Calculations on orthorhombic Zn₃As₂O₆ (zinc orthoarsenite) in Pbam with r2SCAN+rVV10 yield a volume of 15 Å³/atom. In experiments on it, the volume is 15.58 Å³/atom (diffraction).
Calculations on trigonal LaTi₃SnSb₃ in P3m1 with r²SCAN yield a volume of 25 Å³/atom.
With r2SCAN+rVV10, we obtain for tetragonal Ba₃Nb₈O₁₃ in I4/mmm a volume of 14 Å³/atom.
With r²SCAN, we obtain for hexagonal SnNbS₂ in P6₃/mmc a volume of 21 Å³/atom. Measurements on SnNbS2 (P63/mmc) find a volume of 20.78 Å³/atom (diffraction).
With r²SCAN, we obtain for Li2SnPoO6 in Pnn2 a volume of 12 Å³/atom.
With r²SCAN, we obtain for hexagonal ThRu₆P₄ in P-6m2 a volume of 14 Å³/atom.
With r²SCAN, we obtain for orthorhombic HfIrGe in Pnma a volume of 16 Å³/atom.
With r²SCAN, we obtain for rhombohedral LiMgH₃ in R32 a volume of 10 Å³/atom.
With r²SCAN, we obtain for cubic SmPtCu₄ in F-43m a volume of 15 Å³/atom.
With r²SCAN, we obtain for orthorhombic MgCuSb in Pnma a volume of 20 Å³/atom. Experiment gives MgCuSb (F-43m) a volume of 19.55 Å³/atom (diffraction).
Calculations on tetragonal Ni₂Pt₃Be₃ in P4/mmm with PBE yield a volume of 11 Å³/atom.
With r²SCAN, we obtain for ScZrF7 in P-421m a volume of 14 Å³/atom.
With r²SCAN, we obtain for orthorhombic CaLu₂S₄ in Imma a volume of 24 Å³/atom. In experiments on CaLu2S4 (Pnma), the volume is 22.62 Å³/atom (diffraction).